Calculated properties

With SevenNet-l3i5 (machine-learned potential), we obtain for substitutional Si on the In site in tetragonal Ag5ZnIn (P4/mmm) (sublattice concentration 1/4) an energy of substitution of 0.92 eV.
Measurements on bulk TaNO (C2/m) find a smallest direct gap of 2.59 eV (powder, optical). Calculations on the (110) surface of TaNO (I41md) (9.7 Å film) with HSE06 yield a calculated smallest direct gap of 3.196 eV.